{"compound": "tetragonal Ti₄Ga₅Sn", "space_group": "P4/m", "method": "DFT (r2SCAN)", "heat of formation [eV atom⁻¹]": -0.45}
{"compound": "Nb36GaSi23", "space_group": "Pmm2", "method": "DFT (r2SCAN)", "heat of formation [eV atom⁻¹]": -0.70}
{"compound": "triclinic SnSO₄", "space_group": "P-1", "method": "r²SCAN+rVV10", "heat of formation [eV atom⁻¹]": -1.50, "experiment": "SnSO4 (Pnma): formation enthalpy = -887 kJ/mol (298.15 K)"}
{"compound": "monoclinic LaGd₇Nb₈O₃₂", "space_group": "C2", "method": "DFT (r2SCAN)", "heat of formation [eV atom⁻¹]": -3.41}
{"compound": "Gd12Nb3VO28", "space_group": "C2/m", "method": "DFT (r2SCAN)", "heat of formation [eV atom⁻¹]": -3.52}
{"compound": "tetragonal Sr₃CdO", "space_group": "P4/mmm", "method": "r²SCAN+rVV10", "heat of formation [eV atom⁻¹]": -1.32}
{"compound": "cubic Na₃Os₄O₁₂", "space_group": "Im-3", "method": "r²SCAN+rVV10", "heat of formation [eV atom⁻¹]": -1.37}
{"compound": "tetragonal Cu₁₆Mg₇MnSn₈Te₃₂", "space_group": "I-42m", "method": "r²SCAN+rVV10", "heat of formation [eV atom⁻¹]": -0.34}
{"compound": "orthorhombic RuGa₂", "space_group": "Fddd", "method": "r²SCAN+rVV10", "heat of formation [eV atom⁻¹]": -0.46, "experiment": "formation enthalpy = -123 kJ/mol, or -0.425 eV per atom (give or take 0.017, by direct synthesis calorimetry)"}
{"compound": "trigonal La₄Te₂Br₃", "space_group": "P-3m1", "method": "optB86b-vdW", "heat of formation [eV atom⁻¹]": -1.61}
{"compound": "Pb2WO5", "space_group": "C2/m", "method": "r²SCAN+rVV10", "heat of formation [eV atom⁻¹]": -1.89}
{"compound": "tetragonal In₈As₇NS₃₂", "space_group": "I-4", "method": "HSEsol", "heat of formation [eV atom⁻¹]": -0.20}
{"compound": "tetragonal AgZnGaTe₃", "space_group": "I-42d", "method": "hybrid DFT (HSE06)", "heat of formation [eV atom⁻¹]": -0.47}
{"compound": "orthorhombic BaTi₂O₅", "space_group": "Cmce", "method": "DFT (r2SCAN)", "heat of formation [eV atom⁻¹]": -3.34}
{"compound": "Pb7In16HfO40", "space_group": "Fmm2", "method": "DFT (r2SCAN)", "heat of formation [eV atom⁻¹]": -1.60}
{"compound": "Ca24NiSc12O36", "space_group": "Pmmm", "system": "no spin", "method": "DFT (r2SCAN)", "heat of formation [eV atom⁻¹]": -3.03}
{"compound": "monoclinic BaSr₃Ag₄", "space_group": "Pm", "method": "DFT (r2SCAN)", "heat of formation [eV atom⁻¹]": -0.28}
{"compound": "cubic Pd₂HfGa", "space_group": "Fm-3m", "method": "DFT (r2SCAN)", "heat of formation [eV atom⁻¹]": -0.75}
{"compound": "tetragonal Ta₂CN", "space_group": "P4/mmm", "method": "DFT (r2SCAN)", "heat of formation [eV atom⁻¹]": -0.84}
{"compound": "tetragonal Ba₂CdGe₂O₇", "space_group": "P-42₁m", "method": "r²SCAN+rVV10", "heat of formation [eV atom⁻¹]": -2.34}
{"compound": "triclinic Cs₂₄Cr₇O₂₅(SeO₃)", "space_group": "P1", "method": "hybrid DFT (HSE06)", "heat of formation [eV atom⁻¹]": -1.65}
{"compound": "2H-WS2", "space_group": "P63/mmc", "method": "r²SCAN+rVV10", "heat of formation [eV atom⁻¹]": -0.92, "experiment": "formation enthalpy = -259.4 kJ/mol (thermochemical tables)"}
{"compound": "trigonal Ti₁₀CuSn₆", "space_group": "P-31m", "method": "DFT (r2SCAN)", "heat of formation [eV atom⁻¹]": -0.37}
{"compound": "tetragonal Ta₃Nb₂", "space_group": "I4/mmm", "method": "optB86b-vdW", "heat of formation [eV atom⁻¹]": 0.00}